According to WC, Zr4Sc2C3 (zirconium scandium carbide) in C2/m, no. 12 (remark: doubtful: it includes the strain energy of another functional's geometry) has a formation energy from the elements of -0.6 eV/atom. At the GGA-PBEsol level, Cs2AgCl7 (cesium silver chloride) in I4/mmm, no. 139 (+0.8% uniaxial strain along [001]) shows a strain energy per atom of 0.205 meV/atom and a uniaxial stress (tension positive) of 0.273 GPa. At the PET-MAD-S 1.6 (machine-learned potential) level, NaRhS2 (sodium rhodium sulfide) in P-3m1, no. 164 shows a volume of 18 Å^3/atom. According to PET-MAD-S 1.6 (machine-learned potential), Nb2Cu in P21/m (remark: without LO-TO splitting) has a highest-frequency Γ mode without LO–TO splitting of 227 1/cm. At the r²SCAN level, BeCd3Se2Te2 in Pmm2, no. 25 shows a calculated band gap of 1.1 eV. According to DFT-LDA, CsH2I in Pmmn, no. 59 (+0.8% biaxial strain in the (001) plane) has a strain energy per atom of 0.299 meV/atom and a ⟨σ∥⟩ (tension positive) of 0.215 GPa. At the GGA-PBEsol level, Ni2GaSb (nickel gallium antimonide) in P-6m2, no. 187 shows a B0 of 137 GPa. At the rVV10 level, SnSb4Se7 in P-3m1, no. 164 shows a lowest zone-centre optic mode frequency (negative when imaginary) of 18.33 1/cm. According to MS-PBEl, the Zr-Pt-Cu compound Zr4PtCu in I422, no. 97 has a volume of 20 Å^3/atom. According to GGA-PBEsol, Au3NbSeTe3 in R3m, no. 160 has a hole effective mass mh* harmonically averaged over directions of 0.268 m₀, a G_Hill of 18.47 GPa, an E_VRH of 46.77 GPa, a C11 of 56.35 GPa and a C12 of 20.95 GPa. At the MS-PBEl level, BeCd3O4 (beryllium cadmium oxide) in I-42m, no. 121 (on the lattice of BeZn3O4) shows a calculated lowest direct bandgap of 0.768 eV. At the optB88-vdW level, FeO4 (iron oxide) in I-42m, no. 121 (at 6 GPa) shows a lowest zone-centre optic mode frequency (negative when imaginary) of 134.4 1/cm. At the HISS level, chalcopyrite CuInTe2 (-1% uniaxial strain along [100]) shows a calculated band gap of 1.5 eV. Measurements on unstrained CuInTe2 (I-42d) find a band gap of 1.06 eV. According to MS2, InAl4N4As in R3m, no. 160 (remark: doubtful) has an average DOS within approximately ±0.2 eV of the Fermi level of 0.096 states/eV per atom. According to r²SCAN, Ti2WNi in Fm-3m has an electron-phonon coupling strength λ of 0.134 and a mean free path of electrons at 300 K of 13.29 nm. According to GGA-PBEsol, Ag2Cd2I5Cl in Cm, no. 8 has a mean Cl–neighbor distance (3 nearest neighbors) of 2.732 Å and a mean I–neighbor distance (3 nearest neighbors) of 2.861 Å.